Simulation summary

| Formula | Symmetry | Case | experiment | Theory | Remark | V/N [Å3/atom] |
|---|---|---|---|---|---|---|
| SnO2 | I-42d | - | SnO2 (P42/mnm): volume = 11.92 Å³/atom (diffraction) | MACE-MPA-0 (machine-learned potential) | - | 22.9 |
| tetragonal ZrNbNi12Sb2 | I4/mmm | - | - | HSE06 | - | 12.4 |
| hexagonal SrCoSb | P63/mmc | - | - | OFR2 | - | 24.4 |
| tetragonal Ba2VO4 | I4/mmm | - | - | HSE06 | - | 15.0 |
| tetragonal TiNi4Al5 | P4/mmm | +1% biaxial strain in the (001) plane | - | MEAM (force field) | doubtful: it relaxed to a cell whose proportions differ from the given one's by over 8% | 13.1 |
| tetragonal LaPt5As | P4/mmm | - | - | r2SCAN | - | 18.0 |
| rhombohedral CdGaPTe | R3m | - | - | MS-PBEl | - | 27.1 |
| rhombohedral NaIn4I5 | R-3m | - | - | HSE06 | - | 41.7 |
| trigonal Na2IrF6 | P-31m | at 7.5 GPa | - | r2SCAN | doubtful: the run may have ended in a false, metastable or unconverged electronic or spin state | 11.7 |
| trigonal SnTaS2Te2 | P3m1 | - | - | rev-vdW-DF2 | - | 24.8 |
| monoclinic Cu2In3Sb2 | C2/m | - | - | HSE06 | - | 22.4 |
| rhombohedral Sc2SiSe | R-3m | +1.5% uniaxial strain along [11-20] | - | PBEsol | - | 19.9 |